DFT results

V$_6$BiSb$_3$ (vanadium bismuth antimonide) in R3m, #160 by optB86b-vdW => DOS near E$_F$ (about ±0.4 eV) 0.865 states/eV per atom
willemite-II Si$_3$N$_4$, neutral nitrogen vacancy, supercell of 28 atoms by GGA-PBEsol => calculated largest spacing between adjacent energy levels near the Fermi level 1.822 eV, calculated ε(lowest unoccupied) − ε(highest occupied) 0.000 eV [experimental value: undoped Si3N4 (amorphous): band gap 5.0 eV (approximate value)]
B20 CoSi, neutral cobalt vacancy, supercell of 32 atoms by GGA-PBEsol => mean outward NN displacement Δr around the defect -0.033 Å, largest displacement of a host atom 0.088 Å
2H-AlP by HSE => calculated band gap 2.68 eV [experimental value: AlP (zincblende, F-43m): band gap 2.42 eV (300 K, indirect)]
chalcopyrite AgGaS2 in I-42d, (110) surface, 6.1 Å film by rev-vdW-DF2 => E$_{vac}$ − E$_{CBM}$ 4.37 eV
PbCdSeTe in R3m, neutral Te-on-Cd antisite, 28-atom cell, from the pure elements by r²SCAN => E$_{form}$ 2.41 eV
ZrPtS$_4$ (zirconium platinum sulfide) in Imma, #74 by GGA-PBE => bulk modulus B 37 GPa
Al-Cu compound AlCu in R-3m, #166, (10-10) surface plane, 6.4 Å thick layer by GGA-PBE => surface energy σ 0.96 J/m^2
Y2HfGeO7 in Cm by MACE-MPA-0 (machine-learned potential) => average volume per atom 15.5 Å³/atom
Y$_2$CoAgSb$_2$ (yttrium cobalt silver antimonide) in R3m, #160, silver-site gold, sublattice concentration 1/4 by GGA-PBEsol => lattice parameter a 4.552 Å, c lattice constant 22.32 Å, mean dopant–neighbour distance over the 8 closest atoms 2.867 Å, relative change in mean atomic volume 0.072 %
Cu$_3$VSe$_3$S in R3m, #160 by PET-OMat-S (machine-learned potential) => speed of sound (shear waves, polycrystal) 2.081 km/s, θ$_D$^el 247.4 K
Li3ZnSn in R3m, (11-20) surface, 4.6 Å film by GGA-PBEsol => work function Φ 3.21 eV
GaSe (gallium selenide) in P6$_3$/mmc, #194 by PET-OMat-S (machine-learned potential) => average volume per atom 21.6 Å³/atom [experimental value: GaSe (P-6m2): volume 24.14 Å³/atom (diffraction)]
GaAlN$_2$ (gallium aluminum nitride) in P3m1, #156, aluminum-site magnesium (site 2 of 2), sublattice concentration 1/8 by optB88-vdW (remark: doubtful: the moment doesn't fit the electron count, so bands are partly filled on this k-mesh) => total spin moment m$_s$ of the cell 0.646 μ_B, largest atomic spin magnetic moment 0.119 μ_B
FeNbO$_4$ (iron niobium oxide) in Cmmm, #65 by GGA-PBEsol (remark: not the ground state) => calculated band gap 0.00 eV [experimental value: FeNbO4 (phase not stated): band gap 2.05 eV (indirect, photoelectrolysis quantum efficiency)]
Mn$_2$V$_2$O$_7$ (manganese vanadium oxide) in C2/m, #12 by GGA-PBEsol (remark: doubtful: this method may have relaxed the cell to another structure than the given one) => lattice parameter a 6.243 Å, unit cell dimension b 8.628 Å, c lattice constant 5.008 Å, calculated density 4.066 g/cc, mean nearest-neighbour distance 1.795 Å, lattice parameter β (conventional cell) 101.4 deg [experimental value: a = 6.71, b = 8.726, c = 4.97 Å (on the paper's own axes), density 3.79 g/cm³ (thortveitite type, pycnometry)]
Mo$_2$S$_3$Te in Cm, #8, atomically thin sheet, 1 ML by r2SCAN+D3(BJ) => E$_{vac}$ − E$_{CBM}$ 4.02 eV
Sc$_2$TaNbO$_8$ (scandium tantalum niobium oxide) in I-4, #82 by MACE-MPA-0 (machine-learned potential) => maximum phonon frequency at Γ (simulation cell) 768.9 cm-1
InGa$_5$N$_6$ (indium gallium nitride) in Pm, #6, neutral nitrogen vacancy (site 5 of 6), 24-atom cell, chemical potentials of the pure elements by MACE-MPA-0 (machine-learned potential) => E$_{form}$ 1.77 eV
Ca-Cu compound CaCu$_5$ in P6/mmm, #191 by WC => DOS near E$_F$ (about ±0.4 eV) 0.399 states/eV per atom
Lu$_2$AlGaO$_6$ (lutetium aluminum gallium oxide) in R3, #146 by GGA-PBE => harmonic average of the effective mass of holes over crystal directions 2.471 m₀, arithmetic mean of the Voigt and Reuss shear moduli 76.92 GPa, VRH-averaged elastic modulus E 195.7 GPa, maximum phonon frequency at Γ (simulation cell) 659.9 cm-1, ΔE$_{mix}$ vs. R3c LuAlO$_3$ and R3c LuGaO$_3$ 9.273 meV per atom, Voigt-Reuss-Hill Poisson ratio ν$_{VRH}$ 0.272
NbSiAs, thin (100)-oriented layer, roughly 10 Å in thickness, outermost As sites occupied by N by r²SCAN => work function Φ 4.46 eV
Ti-Co compound TiCo in Pm-3m, #221, (110) surface plane, 6.2 Å thick layer by GGA-PBEsol => work function Φ 4.25 eV
δ-TiN(110), 7.5 Å thick layer by WC => DOS near E$_F$ (about ±0.2 eV) 0.480 states/eV per atom
GeSb2Se4 in R-3m, (10-11) surface, 3.5 Å film by DFT-LDA => work function Φ 4.89 eV
RuIrO4 in Cmmm, (010) surface, 12.6 Å film by DFT-LDA => work function Φ 6.08 eV
fcc Ti(111), 19.0 Å thick layer by MEAM (force field) => surface energy σ 2.05 J/m^2 [experimental value: Ti (phase not stated): mean surface energy 1.69 J/m² (at melting point)]
TiSiO$_4$ in F-43m, #216, titanium-site antimony, sublattice concentration 1/4 by GGA-PBE => total spin moment m$_s$ of the cell 1 μ_B, largest atomic spin magnetic moment 0.188 μ_B
Cu2CdSiSe4 in I-4, Mn substituting for Cu (site 2 of 2), 25% Mn by GGA-PBEsol => lattice parameter a 5.640 Å, c lattice constant 11.38 Å, mean dopant–neighbour distance over the 4 closest atoms 2.445 Å, relative change in mean atomic volume 2.420 %
GaAl4As5 in R3m, (11-20) surface, 6.1 Å film by PBE+D3(BJ) (remark: doubtful: it includes the strain energy of another functional's geometry) => surface energy σ 0.97 J/m^2
CuAgI2 in P-4m2 by r²SCAN (remark: doubtful: it includes the strain energy of another functional's geometry) => ΔE$_{mix}$ vs. F-43m CuI and F-43m AgI 9.176 meV per atom
Ti$_4$C$_3$N in R-3m, #166, nitrogen-site chlorine, sublattice concentration 1/4 by TPSS => DOS near E$_F$ (about ±0.4 eV) 0.273 states/eV per atom